ZnNi₁₂Fe₃ (No. 123) by DFT-r2SCAN -> density 8.95 g/cm³, energy above competing phases 0 meV/atom, cohesive energy 4.59 eV/atom, states at Fermi level 0.48 per eV per atom
Ga₃Co₂Mn (No. 164) by DFT-r2SCAN -> volume 12.5 Å³/atom
V₄CuO₁₁ (No. 8), (0 1 0)-oriented surface by DFT-r2SCAN -> ionization energy 7.26 eV
LiI (Fm-3m) by DFT-r2SCAN -> net moment 0.00 μB/atom
RbSbS₃ (No. 4) by r²SCAN+rVV10 -> volume 29.3 Å³/atom
InFe₂AgTe₄ (No. 121) by DFT-HSE06 -> calculated band gap 1.75 eV
Be₁₅Co₈Hf₆ (No. 225) by DFT-r2SCAN -> density 8.56 g/cm³, energy above competing phases 45 meV/atom, cohesive energy 4.86 eV/atom, states at Fermi level 0.51 per eV per atom
rock-salt ScS (Fm-3m) by r²SCAN+rVV10 -> volume 17.5 Å³/atom; vs observed: volume = 17.23 Å³/atom (diffraction)
V₂Sc₂C₃ (No. 12) by DFT-r2SCAN -> logarithmic mean energy of the phonons that couple in r2SCAN 41.6 meV, London penetration depth without defects in r2SCAN 73 nm, coherence length without defects in r2SCAN 1394 nm, product of λ and the phonons' mean square energy in r2SCAN 889 meV²
Rb2P2S6 (Immm) by DFT-r2SCAN -> energy of formation -0.82 eV/atom
Ba3CrO6 (C2/m) by DFT-HSE06 -> calculated least direct gap 1.99 eV, density 5.89 g/cm³, energy above competing phases 276 meV/atom
SrLaTe2 (R-3m) by DFT-r2SCAN -> bulk modulus 45 GPa
Pd₂PrSi (No. 62), (1 1 0)-oriented surface by DFT-r2SCAN -> work function 3.55 eV
Mo₂VO₆ (No. 136) by r²SCAN+U -> states at Fermi level 0.196 per eV per atom
NbGa3 (I4/mmm), no spin by DFT-r2SCAN -> volume 15.7 Å³/atom; vs observed: NbGa3 (I4/mmm): volume = 15.65 Å³/atom (293 K, diffraction)
zincblende CdSe (No. 216) by r²SCAN+rVV10 -> density 5.60 g/cm³, energy above competing phases -376 meV/atom, cohesive energy 2.74 eV/atom; vs observed: density = 5.66 g/cm³ (zinc blende); CdSe (P63mc): cohesive energy = 484 kJ/mol (heats of formation)
GaRa₂PS₅ (No. 62), no spin by r²SCAN+rVV10 -> bulk modulus 29 GPa
Co₂ScSi₂ (No. 139) by a learned potential, Reuss's bound at 300 K, on a structure that the potential relaxed and DFT didn't -> Reuss bulk modulus at 300 K by a learned potential 156.3 GPa
Sn₂GaCo₃ (No. 191) by DFT-r2SCAN -> volume 16.3 Å³/atom
NaCsS (No. 129) by DFT-r2SCAN -> net moment 0.00 μB/atom
GaScTe₃ (No. 36) by a photovoltaic cell's simulation (drift-diffusion, with HSE06's gap and AMSET on r²SCAN's bands) -> cell efficiency under the laser at 520 nm 10.1 %, fill factor under the laser at 520 nm 67 %, short-circuit current per watt under the laser at 520 nm 419 mA/W, open-circuit voltage under the laser at 520 nm 0.36 V
V₂₅O₃₂ (No. 1) by r²SCAN+U -> volume 10.4 Å³/atom
pyrophanite (MnTiO3) (R-3) by the RPA on the spins' coupling (on r²SCAN+U's orbitals) -> lead of parallel spins by the RPA -29 meV per magnetic atom
BeOs₃Ti₄ (No. 229), (2 1 1)-oriented surface by DFT-r2SCAN -> surface energy 3.12 J/m2